Crystal, Symmetry, System, Theory, Remark, Result, lab value
Ti3Pt3Ge2Si, No. 44, -, SevenNet-l3i5 (machine-learned potential), -, K_0 147 GPa, -
MgAu2F8, I422, -, DFT-LDA, -, formation energy from the elements -1.83 eV atom⁻¹, -
CF4, No. 15, -, HSE06+D3, -, average volume per atom 13.4 Å³ per atom, volume 13.32 Å³/atom (diffraction)
NaRuBiSbO6, No. 146, -1.2% biaxial strain in the (0001) plane, r2SCAN meta-GGA, -, perpendicular strain ε_⊥ along the (0001) normal 1.403 %, -
ordered In0.5Ga0.5As0.25Sb0.75, No. 156, -, PET-OMat-S (machine-learned potential), without LO-TO splitting, top zone-centre optical mode 202 cm⁻¹, -
ordered In0.5Al0.5Te, No. 8, "+3% uniaxial strain along [100], other dimensions held", HSE06 hybrid DFT, -, avg. NN distance r_NN 2.784 Å; shortest center-to-vertex distance in the In coordination polyhedron 3.259 Å; longest center-to-vertex distance in the In coordination polyhedron 4.252 Å, -
ordered W0.25Mo0.75S1.5Se0.5, No. 44, -, SevenNet-0+D3(BJ) (machine-learned potential), -, min. optical phonon freq. at Γ (imag. as negative) 24.67 cm⁻¹, -
AgSO4, No. 82, -, AM05, -, average volume per atom 13.9 Å³ per atom, -
InAuS, No. 166, -, PET-OMat-S (machine-learned potential), -, formation energy from the elements -0.01 eV atom⁻¹, -
D022 Ni3Al, -, -, r2SCAN meta-GGA, -, DOS within ~0.2 eV of E_F 1.287 states/eV per atom; average electron speed at the Fermi level 1.806 10⁵ m/s; shear modulus (VRH average) 72.37 GPa; Young's modulus (Voigt–Reuss–Hill average) 193.9 GPa; total-energy difference E − E_Pm-3m 55.90 meV atom⁻¹; Hill-averaged Poisson ratio 0.340, "Ni3Al (L1_2, Pm-3m): shear modulus 77.8 GPa; Ni3Al (cubic L12, Pm-3m): Poisson's ratio 0.305 (ceramic, 300 K); Ni3Al (γ', Pm-3m): Young's modulus 201 GPa (polycrystalline average)"
MoCu3, P63/mmc, -, DFT (PBEsol), -, DOS within ~0.2 eV of E_F 0.779 states/eV per atom, -
YLuBi2, P4/mmm, -, HSEsol, -, average volume per atom 29.8 Å³ per atom, -